Simulation summary

S (space group C2/c, No. 15) was studied in HSE06+D3, where its CBM effective mass equals 1.01 m₀.
AlAuGeSe₄ (space group I4̄, No. 82) was studied in HSE, where its bulk modulus K equals 38 GPa.
Within GGA-PBEsol, CdHfN2 (space group P3m1) is found to have a wavenumber of the lowest-lying optical phonon at the Brillouin zone centre (negative if imaginary) of 63.52 cm^-1.
Within LDA, Co₈W₂NbTa (space group P3m1, No. 156) is found to have an average DOS within approximately ±0.4 eV of the Fermi level of 1.502 states/eV per atom.
3R-InSe was studied in HSE06+D3, where its computed bandgap energy equals 1.22 eV. As measured, it has a band gap of 1.32 eV (rhombohedral, indirect).
Mo₂STe₃ (space group P3m1, No. 156) (ε_biax = +3% in the (0001) plane, all other strains zero) was studied in PBEsol+DMFT, where its maximum PM-phase persistent d-shell moment equals 0.141 μ_B, its maximum short-time (τ = 0) d-shell moment equals 1.809 μ_B and its quasiparticle mass enhancement 1/Z equals 1.172.
BiAgTe₂ (space group I4̄2d, No. 122) was studied in TM, where its volume equals 37.2 Å³ per atom. Experiment gives BiAgTe2 (P-3m1) a volume of 29.89 Å³/atom (diffraction).
Cs3RbGa4H4 (space group Pm) was studied in r²SCAN, where its volume equals 34.8 Å³ per atom.